DFT results

monoclinic hafnium orthosilicate (P2) (uniaxial strain ∥ [010]: -0.75%) was studied in DFT (PBEsol), where its atomic volume equals 18.5 A^3/atom. In the lab, unstrained HfSiO4 (I41/amd) shows a volume of 10.73 Å³/atom (diffraction).
tetragonal strontium titanium lead oxide Sr$_{2}$TiPbO$_{6}$ (I4/m) was studied in MACE-MPA-0 (machine-learned potential), where its atomic volume equals 13.7 A^3/atom.
Within r2SCAN meta-GGA, a sheet of MoReTe4 is found to have a work function of 4.54 eV.
Within r2SCAN+D4, wurtzite aluminium nitride is found to have a calculated smallest valence-to-conduction band gap at the same k-point of 5.002 eV. In experiments on it, the band gap is 6.2 eV (wurtzite, 300 K, direct).
Within PET-OMat-S (machine-learned potential), NiAs-type CrSe (P63/mmc) (remark: not the ground state) is found to have a formation energy per atom of -0.28 eV atom⁻¹.
orthorhombic RuIrNiCu intermetallic (Pmm2) was studied in LDA (VWN), where its mean density of states in a window of roughly ±0.2 eV centred on E$_{F}$ equals 0.999 states/eV per atom and its average Fermi velocity equals 3.045 10⁵ m/s.
Within GFN1-xTB (tight binding), cubic Sn$_{4}$Ge$_{3}$C (P$\bar{4}$3m) (uniaxial strain ∥ [111]: -1.2%) (remark: doubtful: the cells may differ in a second way, such as a distortion that only some of them made, so their differences needn't come from the stated change) is found to have an atomic volume of 23.3 A^3/atom.
orthorhombic Cr$_{2}$PI (Pmn2$_{1}$) was studied in DFT-LDA (remark: doubtful: it includes the strain energy of another functional's geometry), where its formation energy per atom equals 0.00 eV atom⁻¹.
Within MACE-MPA-0 (machine-learned potential), SrPbCrNbO6 (F-43m) (remark: without LO-TO splitting) is found to have a highest Γ-point phonon frequency of 787 cm-1.
Within revTPSS, tetragonal barium bismuth tantalum oxide Ba$_{2}$BiTaO$_{6}$ (P4/mmm) (remark: doubtful: it includes the strain energy of another functional's geometry) is found to have a formation energy per atom of -2.43 eV atom⁻¹.
Within DFT-LDA, Ga3AsSb2 (I-4m2) (+4.5% biaxial strain in the (001) plane, other dimensions held) is found to have a nearest-neighbor distance averaged over all atoms of 2.621 angstrom, a minimum distance from As to its nearest neighbors of 2.571 angstrom and a longest As bond length in the first coordination shell of 2.571 angstrom.
orthorhombic ScTaAl$_{2}$ intermetallic (Pmn2$_{1}$) (biaxial ε$_{∥}$ = +2%, (001) plane) was studied in DFT (PBEsol), where its longest Ta bond length in the first coordination shell equals 2.953 angstrom and its strain perpendicular to the (001) plane equals -2.078 %.